With GGA-PBEsol, we obtain for a neutral Y monovacancy (V_Y) in fergusonite yttrium niobate in C2/c (24-site supercell, all Δμ = 0 relative to the elemental phases) a ΔEf of 14.89 eV. Calculations on the (110) facet of chalcopyrite silver aluminum selenide (film thickness 6.4 Å) with GGA-PBE yield an ionization potential of 5.84 eV. Calculations on Ag3Sn in R-3m with DFT-LDA yield a DOS near EF (about ±0.4 eV) of 0.317 states/eV per atom. Calculations on bcc potassium with GGA-PBE (remark: doubtful) yield an average volume per atom of 73.6 Å3/atom. When it is measured, the volume is 72.23 Å³/atom (78 K, diffraction). Calculations on the (010) facet of ZrPtGe2 in Pmn21 (film thickness 12.4 Å) with GGA-PBEsol yield a DOS near EF (about ±0.2 eV) of 0.426 states/eV per atom. With r2SCAN+D3(BJ), we obtain for CsRbSnI6 in F-43m a calculated maximum bandgap in the neighbourhood of the Fermi energy of 2.111 eV and a calculated HOMO-LUMO gap of 0.183 eV. Calculations on the (11-20) facet of CoPd in R-3m (film thickness 6.6 Å) with GGA-PBEsol yield a surface energy of 2.10 J/m2. Calculations on a 2D slab of ReSTe in R3m (layer count 3) with PBE+D3(BJ) yield a calculated band-gap energy of 0.00 eV. Calculations on the (111) facet of cuprite (cuprous oxide) (film thickness 9.8 Å) with GGA-PBEsol yield an average nearest-neighbor distance of 1.840 Å, a film thickness measured between the outermost atomic centers of 8.724 Å and a minimum nearest-neighbour distance of 1.818 Å. With SevenNet-l3i5 (machine-learned potential), we obtain for ZnHfO3 in R3c an average volume per atom of 11.9 Å3/atom. With HSE, we obtain for a 2D slab of WS2 (tungsten disulfide) a calculated band-gap energy of 2.30 eV. Calculations on Pb4GeSeTe4 in R3m with GGA-PBEsol yield a hole conductivity effective mass (directional harmonic mean) of 0.207 m₀.